We ran DFT (PBEsol) on tungsten-site niobium (NbW) in a sheet of WTe2 (doped with 25% niobium) and found that its average DOS within approximately ±0.4 eV of the Fermi level is 0.299 states/eV per atom.

When nitrogen-site sulfur (SN) in TaMoN2 (P-3m1) (1/18 substitution) is calculated with DFT (PBEsol), the average DOS within approximately ±0.4 eV of the Fermi level is 0.397 states/eV per atom.

We ran DFT (PBE) on GaAl5As2P4 (Cm) and found that its average DOS within approximately ±0.4 eV of the Fermi level is 0.222 states/eV per atom.

We ran r2SCAN meta-GGA on phosphorus-site selenium (SeP) (next to 6 Mn and 3 Ni) in MnNiP (P-62m) (1/9 substitution) and found that its average DOS within approximately ±0.4 eV of the Fermi level is 0.469 states/eV per atom, its spin polarization ratio near the Fermi energy is -0.22 %, its total spin magnetic moment of the cell is 33.46 Bohr magnetons and its maximum site-projected spin moment is 3.589 Bohr magnetons.

When Ni substituting for Pd in FePd (R-3m) (25% Ni) is calculated with DFT (PBEsol), the average DOS within approximately ±0.4 eV of the Fermi level is 0.948 states/eV per atom, the spin polarization ratio near the Fermi energy is -59.75 %, the total spin magnetic moment of the cell is 12.81 Bohr magnetons and the maximum site-projected spin moment is 2.776 Bohr magnetons.

We ran DFT (PBE) on neutral aluminum on the nickel site (AlNi) (8-fold site) in Ru2CoNi3Al6 (Cmmm) (supercell size: 36 atoms) and found that its average DOS within approximately ±0.4 eV of the Fermi level is 0.450 states/eV per atom.

As measured, Ir (Fm-3m) has a shear modulus of 220.41 GPa (298 K, average of experimental values), a Young's modulus of 528 GPa (fcc), a C11 of 580 GPa (single crystal, 300 K), a C12 of 242 GPa (single crystal, 300 K) and a C44 of 256 GPa (single crystal, 300 K). When fcc Ir (Fm-3m) is calculated with DFT (PBE), the average DOS within approximately ±0.4 eV of the Fermi level is 1.001 states/eV per atom, the arithmetic mean of the Voigt and Reuss shear moduli is 221.2 GPa, the E_Hill is 548.5 GPa, the C11 is 590.6 GPa, the C12 is 231.1 GPa and the C44 is 254.2 GPa.

When neutral copper on the platinum site (CuPt) in L11 PtCu (supercell size: 32 atoms) is calculated with DFT (PBE), the average DOS within approximately ±0.4 eV of the Fermi level is 0.520 states/eV per atom.